First-principles data

A15 V₃Co; r²SCAN+rVV10; enthalpy of formation -0.16 eV per atom
LiPd6Te [I4/mmm]; r²SCAN; enthalpy of formation -0.30 eV per atom
cubic BiPtSe [P2₁3]; r²SCAN+rVV10; enthalpy of formation -0.39 eV per atom
Ti₄GaC₃ MAX phase; r²SCAN; enthalpy of formation -0.94 eV per atom
monoclinic diantimony tritelluride [C2/m]; optB86b-vdW; enthalpy of formation -0.07 eV per atom [measured: Sb2Te3 (rhombohedral, R-3m): formation enthalpy -56.5 kJ/mol (298 K)]
tetragonal copper zinc tin sulphide [I4̄]; r²SCAN; enthalpy of formation -0.57 eV per atom [measured: formation enthalpy -467.6 kJ/mol]
Heusler ScNi₂Sn; r²SCAN+rVV10; enthalpy of formation -0.56 eV per atom
orthorhombic Dy₂Fe₅B₄ [Fmmm]; r²SCAN; enthalpy of formation -0.32 eV per atom
hexagonal GdHI₂ [P6₃/mmc]; r²SCAN+rVV10; enthalpy of formation -1.39 eV per atom
Mg3MnTe4 [P-4m2]; r²SCAN+rVV10; enthalpy of formation -0.90 eV per atom
hexagonal ScRh₆Ge₄ [P6̄m2]; r²SCAN; enthalpy of formation -0.71 eV per atom
monoclinic Cd₂Zn₂TeSe₃ [C2]; r²SCANh; enthalpy of formation -0.78 eV per atom
orthorhombic Bi₂₄Ta₂O₄₁ [P222]; r²SCAN; enthalpy of formation -1.46 eV per atom
NaCl-type lutetium monobismuthide; r²SCAN+rVV10; enthalpy of formation -0.93 eV per atom
NiAs-type ScTe [P63/mmc]; r²SCAN+rVV10; enthalpy of formation -1.35 eV per atom
Pr5Pd2Bi [I4/mcm]; r²SCAN+rVV10; enthalpy of formation -0.69 eV per atom